First-principles data

When unstrained GaP (F-43m) is measured, the volume is 20.24 Å³/atom (diffraction). With GGA-PBEsol, we obtain for wurtzite gallium monophosphide in P6₃mc, hexagonal ((101̄0) plane strained biaxially by +1.6%) a mean atomic volume of 21 Å³ per atom.

With PW91, we obtain for Sb4 Se1 Te5 in C2/m, monoclinic (under uniaxial strain of -1% in the [100] direction) an energy difference ΔE with respect to the unstrained lattice of 0.118 meV per atom and a uniaxial normal stress (compression negative) of -0.196 GPa.

In the lab, Mo (Im-3m) shows a shear modulus of 116 GPa (bcc), a Young's modulus of 324 GPa (bcc, 298 K), a C11 of 463.7 GPa (bcc, 298 K) and a C12 of 176 GPa (bcc). With r2SCAN meta-GGA, we obtain for molybdenum (Mo) an electronic DOS in a window of about ±0.2 eV centered on the Fermi energy of 0.571 states/eV per atom, an average Fermi velocity of 8.248 10⁵ m/s, a shear modulus (VRH average) of 125.8 GPa, an aggregate Young's modulus Y (VRH) of 327.3 GPa, a second-order elastic constant C11 of 492.4 GPa and a second-order elastic constant C12 of 165.9 GPa.

With GGA-PBEsol, we obtain for cubic lead hafnium oxide in Pm3̄m, cubic (external pressure of 3 GPa) a lattice parameter along the a axis of 4.103 Å, a theoretical density of 10.43 g cm⁻³, an average nearest-neighbor distance of 2.221 Å, a shortest bond length from O to its first coordination sphere of 2.051 Å, a longest center-to-vertex distance in the O coordination polyhedron of 2.051 Å and a ΔV/V0 of -1.595 %.

Calculations on a 2D sheet of tin bismuth indium telluride (SnBiInTe₄) with TPSS yield a directionally averaged hole effective mass (harmonic mean) of 0.251 m0.

Calculations on hafnium zirconium titanium silicide (Hf₂ZrTiSi₄) in Pm, monoclinic ((010) plane strained biaxially by +1.6%) with PET-OMAD-S (machine-learned potential) yield an energy difference ΔE with respect to the unstrained lattice of 6.217 meV per atom and a direction-averaged in-plane stress σip (positive for tension) of 3.678 GPa.

Calculations on rock-salt MgS in Fm-3m (-1% uniaxial strain along [001]) with GW (G0W0 from PBE) yield a calculated E_gap of 4.2 eV.

Calculations on Ti2GaAl in P4/mmm (+0.75% biaxial strain in the (001) plane) with GGA-PBEsol yield an electronic DOS in a window of about ±0.2 eV centered on the Fermi energy of 0.801 states/eV per atom, an energy difference ΔE with respect to the unstrained lattice of 1.014 meV per atom and a direction-averaged in-plane stress σip (positive for tension) of 1.400 GPa.

Experimentally, LuVO3 (Pnma) has an ordered moment of 1.2 μB (single crystal, for V, single-crystal neutron diffraction and spherical neutron polarimetry). With WC, we obtain for lutetium vanadium oxide (LuVO₃) in Pm3̄m, cubic (remark: doubtful) a largest local spin magnetic moment μ_spin of 0.396 Bohr magnetons.

With r2SCAN+rVV10, we obtain for GeBi3SbS7 in P3m1 a theoretical density of 5.864 g cm⁻³, an average nearest-neighbor distance of 2.727 Å, a lattice parameter along the a axis of 3.957 Å, a c of 21.84 Å and a mean radius of the first coordination shell around the sulfur site of 2.809 Å.

Calculations on magnesium cadmium zinc oxide (MgCdZn₄O₆) in P2/m, monoclinic ((001) plane strained biaxially by +0.8%) with GGA-PBE yield a CBM effective mass of 0.17 m0.

Calculations on C2 Si1 Ta1 in Pm, monoclinic (under uniaxial strain of -2.25% in the [001] direction) with CHGNet 0.3.0 (machine-learned potential) yield an energy difference ΔE with respect to the unstrained lattice of 1.016 meV per atom and a uniaxial normal stress (compression negative) of -1.124 GPa.

Calculations on Co2InNi in Cmmm with PW91 yield an electronic DOS in a window of about ±0.2 eV centered on the Fermi energy of 1.497 states/eV per atom, an average Fermi velocity of 1.930 10⁵ m/s, a spin polarisation of the electronic states near the Fermi level of -74.20 % and a largest local spin magnetic moment μ_spin of 1.193 Bohr magnetons.

Calculations on MnFeNi2P2 in Pmn21 with GGA-PBE yield a lattice parameter along the a axis of 3.494 Å, a length of lattice vector b of 5.665 Å, a c of 6.742 Å, a theoretical density of 7.220 g cm⁻³, an average nearest-neighbor distance of 2.217 Å and a shortest bond length from Mn to its first coordination sphere of 2.286 Å.

Calculations on palladium (Pd) (external pressure of 1.5 GPa) with revPBE yield an electronic DOS in a window of about ±0.2 eV centered on the Fermi energy of 2.169 states/eV per atom and an average Fermi velocity of 2.892 10⁵ m/s.

With HSE06@PBE, we obtain for lithium metaarsenite (LiAsO₂) in P3m1, trigonal (lattice parameters set to LiSbO₂ values) a calculated E_gap of 2.8 eV.

With HSE06@PBE, we obtain for Al1 As3 Ga3 Sb1 in Pm, monoclinic (remark: doubtful: the step to a band edge, which was taken from another method's bands, may not hold here) a calculated direct gap Eg,dir of 1.008 eV.

Calculations on S4 Se4 W3 Zr1 in P6̄m2, hexagonal ((0001) plane strained biaxially by +1.2%) with PBE+D3(BJ) yield a lattice parameter along the a axis of 3.317 Å, a c of 24.91 Å, a theoretical density of 7.602 g cm⁻³, an average nearest-neighbor distance of 2.518 Å, a shortest bond length from W to its first coordination sphere of 2.445 Å and a longest center-to-vertex distance in the W coordination polyhedron of 2.542 Å.

With PET-OMat-S (machine-learned potential), we obtain for O6 Se1 W1 in P4/mmm, tetragonal a second-order elastic constant C44 of 74.92 GPa.

With r2SCAN+D3(BJ)-ATM, we obtain for Al4 As3 B4 N4 P1 in P6̄m2, hexagonal ((0001) plane strained biaxially by +3%) a calculated E_gap of 0.4 eV.

Calculations on Cl1 Cs2 Hf1 P1 in P6̄m2, hexagonal with PET-OMat-S (machine-learned potential) yield a bulk modulus B0 of 27 GPa.

With DFT-LDA, we obtain for strontium titanium tin oxide (Sr₂TiSnO₆) in P4/mmm, tetragonal a formation energy per atom of -3.1 eV atom⁻¹.

Calculations on CuAu-ordered GaAlN₂ in P4̄m2, tetragonal with GGA-PBEsol yield a formation energy per atom of -1.1 eV atom⁻¹.

With SevenNet-0 (machine-learned potential), we obtain for Sr2HfRuO6 in P4/mmm a shear modulus (VRH average) of 71.75 GPa, an aggregate Young's modulus Y (VRH) of 186.5 GPa, a second-order elastic constant C11 of 275.5 GPa, a second-order elastic constant C12 of 92.13 GPa, a second-order elastic constant C13 of 94.84 GPa and a second-order elastic constant C33 of 284.3 GPa.

Calculations on SnGeO4 in Pmmm with GGA-PBE yield a CBM effective mass of 0.16 m0.

Calculations on iron nickel oxide (FeNiO₃) in R3̄, rhombohedral ((101̄0) plane strained biaxially by +2%) with GGA-PBE yield a c of 13.67 Å, a theoretical density of 5.640 g cm⁻³, an average nearest-neighbor distance of 1.899 Å, a shortest bond length from Fe to its first coordination sphere of 1.876 Å, a longest center-to-vertex distance in the Fe coordination polyhedron of 2.062 Å and a (101̄0) out-of-plane strain of 0.540 %.

Calculations on barium niobium titanium oxide (Ba₂NbTiO₆) in P4/mmm, tetragonal with MACE-MPA-0 (machine-learned potential) yield a shear modulus (VRH average) of 87.57 GPa, an aggregate Young's modulus Y (VRH) of 221.8 GPa, a polycrystalline Poisson's ratio ν (Hill average) of 0.266, a polycrystalline longitudinal elastic wave velocity vl of 6.680 km/s, a shear sound speed (polycrystalline) of 3.771 km/s and a Debye temperature ΘD from the average sound velocity of 520.8 K.

Calculations on CuTaS3 in Amm2 with GGA-PBEsol yield a formation energy per atom of -0.5 eV atom⁻¹.

Calculations on Ge1 Hf1 O6 Sr2 in Fm3̄m, cubic with GW (G0W0 from PBE) yield a calculated E_gap of 5.9 eV.

With DFT-LDA, we obtain for Hf2 O8 Si1 Sn1 in I4̄m2, tetragonal ((001) plane strained biaxially by +3%) a (001) out-of-plane strain of -1.776 %.

With GGA-PBE, we obtain for Hg1 Mg2 Se1 Te2 in I4̄m2, tetragonal a theoretical density of 4.970 g cm⁻³, an average nearest-neighbor distance of 2.732 Å, a lattice parameter along the a axis of 4.550 Å, a c of 18.83 Å and a mean distance between the magnesium site and the 4 closest atoms of 2.722 Å.

With PBE+D3(BJ), we obtain for Mo1 S2 Se2 W1 in P6̄m2, hexagonal ((0001) plane strained biaxially by -1.5%) a lowest zone-center optical phonon frequency (negative if imaginary) of 32.95 cm-1.